DFT results

Within PBEsol, a sheet of Bi2Te2Se (+1.6% biaxial strain in its plane) is found to have a calculated Eg (direct) of 1.092 eV.
A free-standing 2D crystal of HfS2 was studied in HSE06, where its ionization potential (IP) equals 7.01 eV.
zinc-blende GeSn was studied in PBEsol, where its E_f equals 0.05 eV/atom.
Within MEAM (force field), L10 CuNi (P4/mmm) is found to have a frequency of the lowest Γ-point optical mode (negative values denote imaginary frequencies) of 186.0 cm⁻¹.
Within SevenNet-l3i5 (machine-learned potential), AsGa4PSb2 (R3m) is found to have an E_f of -0.22 eV/atom.
Within rSCAN, Ge2Nb (I4/mmm) is found to have a calculated band gap of 0.00 eV. In experiments on Ge2Nb (P6222), the band gap is 0 eV (a metal, no gap).
Within PBE, ZrCd2 (I4/mmm) (on the lattice of ZrAg2) is found to have a density of states within about 0.2 eV of the Fermi energy of 1.165 states/eV per atom and an average electron speed at the Fermi level of 3.013 10⁵ m/s.
Within LDA, VN (Fm-3m) is found to have an a-axis length of 4.047 Å, a theoretical density of 6.508 g/cm³ and a mean NN distance of 2.023 Å. In the lab, it shows a = 4.14 Å (cF8) and a density of 6.102 g/cm³ (B1 rock-salt, calculated from X-ray lattice constant).
Within HSE06@PBE, MgO2Zn (P3m1) ((0001)-plane biaxial strain: +2.4%) is found to have a calculated band gap of 3.42 eV. As measured, Mg0.5Zn0.5O (alloy) has a band gap of 4.5 eV (film).
Within PBE, AsBGaSb (Pmm2) (under uniaxial strain of +3% in the [100] direction, other dimensions fixed) is found to have an E_strained − E_unstrained of 7.372 meV atom⁻¹ and a uniaxial stress (tension positive) of 3.655 GPa.
Co6MoNb (P4/mmm) was studied in LAK (remark: doubtful: it includes the strain energy of another functional's geometry), where its E_f equals 0.44 eV/atom.
Within MACE-MPA-0 (machine-learned potential), O6RuSr2Ti (I4/m) is found to have a single-crystal elastic constant C11 of 236.1 GPa, a single-crystal elastic constant C12 of 107.2 GPa, a single-crystal elastic constant C13 of 117.5 GPa, a single-crystal elastic constant C33 of 257.5 GPa and a single-crystal elastic constant C44 of -39.61 GPa.
Within PET-OMAD-S (machine-learned potential), AlN2W (P3m1) is found to have an atomic volume of 11.0 Å3/atom.
Within PBE+SOC, a free-standing 2D crystal of Sc2Se2Te is found to have an electron affinity (EA) of 4.59 eV.
Within r2SCAN+rVV10, Bi2Te3 (R-3m) is found to have an atomic volume of 35.1 Å3/atom. As measured, it has a volume of 33.87 Å³/atom (diffraction).
Within HSE06, BaMn2O5Sr (Pmc21) (magnetic ordering: ferromagnetic) is found to have a calculated band gap of 1.41 eV.